compound; symmetry; lab value; method; total magnetic moment per atom [Bohr magnetons per atom]
Cs5Rb2Ni2F11; I4mm; -; r²SCAN; 0.00
tetragonal TlLa2Ge2; P4/mbm; -; GGA-PBE; 0.00
CsFe3O4; I-42d; -; r2SCAN+U; 0.00
rhombohedral AIS; R-3m; -; HSE; 0.00
orthorhombic palladium dichloride; Immm; -; HSE06+D3; 0.00
tetragonal Mn7O8; I4/mmm; -; r2SCAN+U; 0.00
rhombohedral InYSe3; R3m; -; r2SCAN+rVV10; 0.00
Ni2MnSn; P4/mmm; Ni2MnSn (Fm-3m): saturation moment per atom 1.012 μB (saturation magnetisation); r²SCAN; 1.14